Calculated properties

At the r2SCAN level, AuCuBr6 (R-3) shows a formation energy per atom of -0.27 eV per atom.
According to rev-vdW-DF2, MoPd₆Al (P4/mmm, No. 123) (remark: doubtful: it includes the strain energy of another functional's geometry) has a formation energy per atom of -0.34 eV per atom.
According to r2SCAN, ordered Ba₂Mg₀.₅Cd₀.₅ (P4/mmm, No. 123) has a formation energy per atom of -0.15 eV per atom.
At the WC level, Li₆YLuAs₄ (C2/m, No. 12) shows a formation energy per atom of -1.03 eV per atom.
At the PBEsol level, FrAu₂CuS₂ (C2/m, No. 12) shows a formation energy per atom of -0.46 eV per atom.
According to rMS-RPBEl, TiCu (Pmma, No. 51) has a formation energy per atom of -0.12 eV per atom. Measurements on TiCu (P4/nmm) find a formation enthalpy of -19.2 kJ/mol (powder, high-temperature calorimetry).
At the SevenNet-0 (machine-learned potential) level, Ba₂Co₂Zn (R3̄m, No. 166) (remark: doubtful: it relaxed to a cell whose proportions differ from the given one's by over 8%) shows a formation energy per atom of -0.05 eV per atom.
At the PBEsol level, Hf₃SeS (Cmcm, No. 63) shows a formation energy per atom of -1.08 eV per atom.
According to TPSS, CaZrTeO₆ (P312, No. 149) has a formation energy per atom of -2.37 eV per atom.
According to r2SCAN, barium selenate (I4₁/amd, No. 141) has a formation energy per atom of -1.82 eV per atom. As measured, BaSeO4 (Pnma) has a formation enthalpy of -2.024 eV/atom (298 K).
At the MACE-MPA-0+D3(BJ) (machine-learned potential) level, NaLa₂TaO₆ (R3, No. 146) shows a formation energy per atom of -3.29 eV per atom.
According to r2SCAN, Rb₂AuBi (Cmcm, No. 63) has a formation energy per atom of -0.52 eV per atom.
According to PET-OMAD-S (machine-learned potential), ZrV₅N₆ (P3̄m1, No. 164) has a formation energy per atom of -1.28 eV per atom.
At the SevenNet-l3i5 (machine-learned potential) level, ordered Sr₀.₈Ca₀.₂O (I4/m, No. 87) shows a formation energy per atom of -2.76 eV per atom.
According to PBEsol, ordered Ge₀.₈₇₅Si₀.₁₂₅ (P4̄3m, No. 215) has a formation energy per atom of 0.00 eV per atom.
At the LDA level, corundum-type divanadium trioxide (R3̄c, No. 167) (remark: doubtful: it includes the strain energy of another functional's geometry) shows a formation energy per atom of -2.56 eV per atom. In the lab, it shows a formation enthalpy of -290 kcal/mol (298 K).
At the LDA level, SrGeSSe (P4/mmm) shows a formation energy per atom of -1.12 eV per atom.
At the PET-OMAD-S (machine-learned potential) level, Ag₃Pt₄Zn (I4/mmm, No. 139) shows a formation energy per atom of -0.08 eV per atom.
According to PBEsol, Ca2ScNbO6 (R-3) has a formation energy per atom of -3.20 eV per atom.
According to optB88-vdW, Sr3BrCl5 (Amm2) has a formation energy per atom of -2.72 eV per atom.
At the rMS-RPBEl level, WC-type niobium(III) nitride shows a formation energy per atom of -1.03 eV per atom. In the lab, NbN (ε, hexagonal, P63/mmc) shows a formation enthalpy of -234 kJ/mol, or -1.21 eV/atom.
According to HSE06, NiCo2Al3 (P4/mmm) has a formation energy per atom of -0.52 eV per atom.
At the HSE06 level, Ti3MoSi2 (Fmm2) shows a formation energy per atom of -0.69 eV per atom.
At the r2SCAN level, TiW2 (Fd-3m) shows a formation energy per atom of 0.04 eV per atom.
According to rVV10, ordered MoS₁.₅Se₀.₅ (Pm, No. 6) has a formation energy per atom of -0.74 eV per atom.
At the HSE06 level, Sr₂RhZn (Amm2, No. 38) (remark: doubtful: it includes the strain energy of another functional's geometry) shows a formation energy per atom of -0.32 eV per atom.
According to MACE-MPA-0 (machine-learned potential), ordered Ca₄NSbTe₀.₅Se₀.₅ (Amm2, No. 38) has a formation energy per atom of -1.29 eV per atom.
According to mBEEF, LuTaAs2 (P63/mmc) has a formation energy per atom of -0.85 eV per atom.
At the r2SCAN level, InCuAsO₄ (I4̄, No. 82) shows a formation energy per atom of -1.04 eV per atom.
At the HSE06 level, Sn₃As₄ (P4̄3m, No. 215) (remark: doubtful: it includes the strain energy of another functional's geometry) shows a formation energy per atom of -0.06 eV per atom.
At the HSE06 level, Nb4Cu (C2/m) shows a formation energy per atom of 0.13 eV per atom.
At the r2SCAN level, Na₂LiVS₂Se₂ (P2, No. 3) shows a formation energy per atom of -1.15 eV per atom.